Computed values

Compound, Symmetry, Method, Cell volume per atom [Å3/atom], measured
Tl2Hg3S4, C2/c, r2SCAN+rVV10, 25.5, "volume 25.07 Å³/atom (293 K, diffraction)"
SnIn4Se4, "Pa-3, No. 205", r2SCAN0, 29.4, -
MgSn2O5, Cmcm, r2SCANh, 12.8, -
CdBeSi2P4, "I-4, No. 82", r2SCAN, 18.9, -
PdZnF6, "R-3, No. 148", rev-vdW-DF2, 12.2, volume 12.10 Å³/atom (diffraction)
AuTa2, "P4_2/mnm, No. 136", r2SCAN, 17.5, -
Bi3Au3Ba, "P6_3/m, No. 176", r2SCAN, 28.7, -
InCd2NaS4, "Cm, No. 8", HSE06, 26.1, -
Sr2Ca6Ir, Fm-3m, r2SCAN, 41.5, -
VY3O6, "R-3, No. 148", r2SCAN+U+rVV10, 13.5, -
ZnBeO2, I-42d, HSEsol, 8.8, -
AuSc3O, "Imma, No. 74", r2SCAN+rVV10, 16.5, -
Rb2SiS3, "C2/m, No. 12", r2SCAN+rVV10, 29.0, "volume 29.48 Å³/atom (296 K, diffraction)"
AlTiAu2, "Fm-3m, No. 225", r2SCAN, 16.5, -
Mg2NiO3, C2/m, r2SCAN+U, 9.2, -
Cu2MnIn, Fm-3m, r2SCAN, 14.7, volume 15.02 Å³/atom (diffraction)
NbNaO3, "R3c, No. 161", r2SCAN, 12.0, "volume 11.93 Å³/atom (84 K, diffraction)"
RhHfGe, "Pnma, No. 62", r2SCAN, 16.3, -
Cu2Sr4O7, "P2_1/c, No. 14", r2SCAN+U, 13.9, -
Heusler Co2MnGa, Fm-3m, r2SCAN, 11.4, -
PbY5Te4, Immm, r2SCAN+rVV10, 29.4, -
BeLa2SrO5, "Pna2_1, No. 33", HSE06, 13.2, -
beta-VO5S, -, r2SCAN+rVV10, 11.4, volume 11.72 Å³/atom (diffraction)
Ho6Cu16Al7, Fm-3m, r2SCAN, 15.7, -
In3AsTe6, "P-1, No. 2", r2SCAN+rVV10, 33.4, -
La3SbSe2, "Immm, No. 71", PBEsol, 29.4, -
AlScAg2O4, "P-3m1, No. 164", HSE06, 12.4, -
LiNiSbO4, Imma, r2SCAN+U, 11.2, -
SnAgCa, "P-6m2, No. 187", PBEsol, 23.6, -
BiCrO4F, C2/m, r2SCAN+U, 16.0, -
Zn5Te4S, Imm2, r2SCAN, 26.6, -
PtNi4Mg, "F-43m, No. 216", r2SCAN, 12.3, -